DFT results

1. PdCu5 (space group P4/mmm): r²SCAN compression modulus 166 GPa
2. HfAl2F8 (space group C2/m), +2% biaxial strain in the (010) plane: HSE06 longest Hf bond length in the first coordination shell 2.005 Å, relative change in the (010) interplanar spacing -0.622 %
3. Ag3Na3As2 (space group R-3m): r²SCAN V/N 23.1 Å^3/atom
4. Mn8N (space group Fm-3m): MACE-MPA-0 (machine-learned potential) isotropic shear modulus μ (Hill approximation) 62.55 GPa, VRH-averaged elastic modulus E 165.7 GPa, second-order elastic constant C11 204.2 GPa, second-order elastic constant C12 133.9 GPa, second-order elastic constant C44 91.95 GPa, Hill-averaged Poisson ratio 0.325
5. TiZrK2O6 (space group Cm), +1.6% uniaxial strain along [100]: r²SCAN+rVV10 E(ε) − E(0) 1.099 meV/atom, uniaxial stress σ (positive in tension) 1.657 GPa
6. Pd3Cu5Co (space group Imm2): SevenNet-0 (machine-learned potential) V/N 13.0 Å^3/atom
7. C12H11Cl3CoN6 (space group P-1), at 0.5 GPa: rVV10 V/N 11.3 Å^3/atom [experiment: C12H11Cl3CoN6 (P-1) at ambient pressure: volume = 11.87 Å³/atom (100 K, diffraction)]
8. SnAu4Sr (space group F-43m): PET-OMat-S (machine-learned potential) isotropic shear modulus μ (Hill approximation) 14.06 GPa, VRH-averaged elastic modulus E 39.77 GPa, second-order elastic constant C11 90.03 GPa, second-order elastic constant C12 70.44 GPa, second-order elastic constant C44 17.92 GPa, Hill-averaged Poisson ratio 0.414
9. Zn2AgLaSi (space group Imm2): PET-OMAD-S (machine-learned potential) (remark: without LO-TO splitting) highest Γ-point phonon frequency 311 cm^-1
10. C8H6Br2N2 (space group Pca21): r²SCAN+D3(BJ) ρ_calc 2.272 g/cm^3, avg. NN distance rNN 1.260 Å, unit-cell parameter a 13.88 Å, unit-cell edge length b 5.812 Å, unit cell dimension c 10.51 Å, mean distance between the Br site and its first-shell neighbors 1.892 Å
11. Co2FeB4 (space group Immm): PET-OMat-S (machine-learned potential) V/N 7.6 Å^3/atom
12. chalcopyrite SnZnAs2, +0.75% biaxial strain in the (001) plane: N12 V/N 25.2 Å^3/atom [experiment: unstrained SnZnAs2 (I-42d): volume = 25.04 Å³/atom (diffraction)]
13. L10 MnPt: LDA (remark: doubtful: the run may have ended in a false, metastable or unconverged electronic or spin state) electronic density of states near the Fermi level (within about 0.4 eV) 0.807 states/eV per atom, MCA energy (positive for easy-axis anisotropy) -0.107 meV/atom, magnetocrystalline anisotropy energy density (positive for an easy axis) -1.294 MJ/m³
14. SmScSi (space group I4/mmm), +2.4% biaxial strain in the (100) plane: SevenNet-l3i5 (machine-learned potential) E(ε) − E(0) 7.503 meV/atom, average in-plane normal stress (+ tensile, − compressive) 2.042 GPa
15. CH5NO2 (space group Pc), at 2 GPa: HSE06+BSE binding energy Eb of the lowest-energy direct exciton 3.355 eV, index of refraction at 589 nm (excitons included) 1.631
16. CoTiGe (space group P-62m), +1.6% uniaxial strain along [0001]: r²SCAN net magnetization 0.14 Bohr magnetons per atom
17. ZrNaPO5 (space group C2/c), +2.4% biaxial strain in the (001) plane: HSE06 calculated Eg (direct) 5.889 eV, median photon energy of the optical transitions 11.85 eV
18. Mn2Ir4TlAl (space group P4/mmm): rVV10 (remark: not the ground state) net magnetization 0.78 Bohr magnetons per atom
19. C18H10Cl2O2S2 (space group P-1), at 2 GPa: GW (G₀W₀@HSE06) calculated Eg (direct) 3.052 eV [experiment: C18H10Cl2O2S2 (P-1) at ambient pressure: optical gap = 2.08 eV (295 K, optical spectroscopy)]
20. InPt2Pd4La2 (space group C2/m): GGA-PBEsol heat of formation -0.76 eV/atom
21. TeBr4 (space group I4_1/amd): rSCAN electron band mass 1.08 m0
22. HgAgKS2 (space group C2/m), +3% biaxial strain in the (010) plane, other dimensions held: evGW@r²SCAN calculated E_gap 1.11 eV
23. AlSiGe2C3N (space group Pm): LDA harmonic mean of the directional hole effective masses 0.605 m0
24. Al6Mn5 (space group Immm): GGA-PBEsol heat of formation -0.18 eV/atom